Computed values

PBEsol predicts that HfZrTi6Mn4 [I4/mmm, no. 139] (P = 5 GPa) (remark: doubtful: the average over energy may be far from the value at the Fermi level itself, and can even change the other way) has a density of states within about 0.4 eV of the Fermi level of 1.190 states/eV per atom.
vdW-DF3-opt2 predicts that InGaAlTe3 [Cm, no. 8] (remark: doubtful: it includes the strain energy of another functional's geometry) has an energy of formation of -0.33 eV per atom.
PBEsol gives Cs4K2SbP [P-6m2, no. 187] (uniaxial strain ε = +2% along [0001]) an energy relative to the unstrained cell of 1.007 meV/atom and a uniaxial stress, positive in tension of 0.359 GPa.
In the lab, FeAl (Pm-3m) shows an ordered moment of 0 μB (for Fe). r2SCAN predicts that FeAl [Pm-3m, no. 221] has a density of states within about 0.2 eV of the Fermi level of 1.054 states/eV per atom, a mean Fermi velocity of 3.113 10⁵ m/s, a spin polarisation near the Fermi level of -82.50 % and a largest spin moment on one atom of 0.885 μB.